VMoO<sub>5</sub> (space group P4/n, tetragonal); r²SCAN+rVV10; max. atomic spin moment m<sub>s</sub> 0.725 μB [expt.: ordered moment = 0.41 μB (for V, 2 K, neutron powder diffraction)]
LaCu<sub>2</sub>F<sub>8</sub> (space group I422, tetragonal); HISS; max. atomic spin moment m<sub>s</sub> 0.829 μB
Sr3InCrO6 (space group R-3c); r²SCAN (remark: not the ground state); max. atomic spin moment m<sub>s</sub> 2.545 μB
B<sub>3</sub>P<sub>2</sub>Sb (space group P3m1, trigonal), neutral point defect V<sub>P</sub> (site 4 of 4), 48-atom supercell; PBEsol (remark: doubtful: the cell, or its vacuum, may be too small for this result); max. atomic spin moment m<sub>s</sub> 0.321 μB
Cs2Mn3Te4 (space group Ibam); PBEsol (remark: not the ground state; doubtful: it relaxed to a cell whose proportions differ from the given one's by over 8%); max. atomic spin moment m<sub>s</sub> 4.386 μB
majindeite (Mg<sub>2</sub>Mo<sub>3</sub>O<sub>8</sub>), point defect Mn<sub>Mg</sub> (4-fold site), 1 of 4 replaced; B1WC (remark: doubtful: this method may have relaxed the cell to another structure than the given one); max. atomic spin moment m<sub>s</sub> 4.414 μB
Li<sub>2</sub>MoOF<sub>5</sub> (space group Cm, monoclinic), neutral point defect Mo<sub>Li</sub>, 27-atom supercell; r²SCAN (remark: doubtful: differences from other cells or methods may come from unequal k-meshes, smearings or other settings); max. atomic spin moment m<sub>s</sub> 1.695 μB
BaMgBiH (space group P3m1, trigonal), neutral point defect V<sub>Bi</sub>, 32-atom supercell; r²SCAN+rVV10; max. atomic spin moment m<sub>s</sub> 0.022 μB